{"compound": "RbDy2Ag3Te5", "space_group": "Cmcm", "method": "r2SCAN+rVV10", "cell volume per atom [Å3/atom]": 30.0, "experiment": "volume = 30.39 Å³/atom (293 K, diffraction)"}
{"compound": "Ti2RhZn", "space_group": "P4/mmm", "method": "r²SCAN", "cell volume per atom [Å3/atom]": 15.0}
{"compound": "CuMn3O8", "space_group": "R-3m", "method": "r2SCAN+U", "cell volume per atom [Å3/atom]": 11.0}
{"compound": "Pd2Br5Cl", "space_group": "Amm2", "method": "r2SCAN+rVV10", "cell volume per atom [Å3/atom]": 26.4}
{"compound": "Mg5GaSn", "space_group": "P4/mmm", "method": "r²SCAN", "cell volume per atom [Å3/atom]": 22.0}
{"compound": "LiY2AgTe4", "space_group": "P2/m", "method": "r2SCAN+rVV10", "cell volume per atom [Å3/atom]": 28.6}
{"compound": "Ba5Gd8Co4O21", "space_group": "I4/m", "method": "r2SCAN+U", "cell volume per atom [Å3/atom]": 14.7, "experiment": "volume = 14.65 Å³/atom (298 K, diffraction)"}
{"compound": "Sr2CuO2(CO3)", "space_group": "I-42m", "method": "r²SCAN", "cell volume per atom [Å3/atom]": 12.7}
{"compound": "LaHfNi4Al2", "space_group": "P-6m2", "method": "r²SCAN", "cell volume per atom [Å3/atom]": 16.2}
{"compound": "Li2Y2PaSe6", "space_group": "C2/m", "method": "r2SCAN+rVV10", "cell volume per atom [Å3/atom]": 25.3}
{"compound": "Ca5Ir2Bi", "space_group": "I4/mcm", "method": "r²SCAN", "cell volume per atom [Å3/atom]": 27.7}
{"compound": "Na2Sc2RhO6", "space_group": "C2/m", "method": "r²SCAN", "cell volume per atom [Å3/atom]": 12.4}
{"compound": "SrMgZn2Ga2", "space_group": "P-3m1", "method": "r²SCAN", "cell volume per atom [Å3/atom]": 20.6}
{"compound": "Ba4Ag3Au", "space_group": "Pmm2", "method": "r²SCAN", "cell volume per atom [Å3/atom]": 35.6}
{"compound": "CsScF4", "space_group": "Pmmn", "method": "r²SCAN", "cell volume per atom [Å3/atom]": 17.8}
{"compound": "C13H14O3", "space_group": "P-1", "method": "r2SCAN+rVV10", "cell volume per atom [Å3/atom]": 8.8}
{"compound": "PbCuVO4(OH)", "space_group": "Pnma", "method": "r2SCAN+U", "cell volume per atom [Å3/atom]": 12.0, "experiment": "volume = 12.01 Å³/atom (diffraction)"}
{"compound": "K3Tb3ThSe8", "space_group": "R-3m", "method": "r2SCAN+rVV10", "cell volume per atom [Å3/atom]": 30.9}
{"compound": "Sc4NiCu2Ag", "space_group": "R-3m", "method": "r²SCAN", "cell volume per atom [Å3/atom]": 17.3}
{"compound": "Zr3Pt2Ga4", "space_group": "C2/m", "method": "r²SCAN", "cell volume per atom [Å3/atom]": 17.4}
{"compound": "MgIr2Ga", "space_group": "P4/mmm", "method": "r²SCAN", "cell volume per atom [Å3/atom]": 14.2}
{"compound": "Ba2GdRuO6", "space_group": "Fm-3m", "method": "r²SCAN", "cell volume per atom [Å3/atom]": 14.9}
{"compound": "Na2CaPuO4", "space_group": "P2/m", "method": "r²SCAN", "cell volume per atom [Å3/atom]": 14.0}
{"compound": "SrCa3Au", "space_group": "P21/m", "method": "r²SCAN", "cell volume per atom [Å3/atom]": 38.9}
{"compound": "Cs2Cu3CoF10", "space_group": "P-1", "method": "r2SCAN+U", "cell volume per atom [Å3/atom]": 15.5}
{"compound": "La12Ru6Sn", "space_group": "Im-3", "method": "r²SCAN", "cell volume per atom [Å3/atom]": 28.8}
{"compound": "Ti5MoRh4", "space_group": "P4/mmm", "method": "r²SCAN", "cell volume per atom [Å3/atom]": 14.9}
{"compound": "Rb2KMoO4", "space_group": "C2", "method": "r2SCAN+U", "cell volume per atom [Å3/atom]": 20.3}
{"compound": "Fe2Pd9Te", "space_group": "P4/mmm", "method": "r²SCAN", "cell volume per atom [Å3/atom]": 15.2}
{"compound": "Na3Li2PuO6", "space_group": "C2/m", "method": "r2SCAN+U", "cell volume per atom [Å3/atom]": 11.2}
{"compound": "Cs3Ge2Cl9", "space_group": "P3m1", "method": "r2SCAN+rVV10", "cell volume per atom [Å3/atom]": 29.4}
{"compound": "C4H2P2OCl4", "space_group": "P-421m", "method": "r2SCAN+rVV10", "cell volume per atom [Å3/atom]": 19.0, "experiment": "volume = 19.62 Å³/atom (193 K, diffraction)"}